Calculated properties

| crystal | space group | theory | remark | volume [Å³/atom] | measured |
|---|---|---|---|---|---|
| ordered Zn0.5Cd0.25Hg0.25Te0.25Se0.75 | Cm | GGA-PBEsol | - | 27 | - |
| Y6Au5Sn | Cmmm | PET-OMat-S (machine-learned potential) | - | 24 | - |
| Ge1 Si5 Ta1 Ti2 | P1 | r²SCAN | - | 14 | - |
| In3 Mn2 | P4/m | HSE | not the ground state | 21 | - |
| Ba3 Mo1 O6 | R-3 | vdW-DF3-opt1 | - | 18 | - |
| C2 Hf2 N3 Nb3 | C2/m | r²SCAN | - | 11 | - |
| Br5 Cl1 K2 S1 | I4mm | WC | - | 29 | - |
| Se2 Sn1 | C2/m | r2SCAN+D3(BJ) | - | 26 | Se2 Sn1 (P-3m1): volume 25.74 Å³/atom (diffraction) |
| ordered Ge0.8Sn0.1Si0.1 | Cm | PET-MAD-S 1.6 (machine-learned potential) | - | 24 | - |
| A15 Nb3Al | Pm-3n | PET-OMat-S (machine-learned potential) | - | 18 | - |
| Cd1 Mg2 O3 | Cc | HSE | - | 13 | - |
| Nb1 Pd4 Pt1 | Cmmm | GGA-PBEsol | - | 15 | - |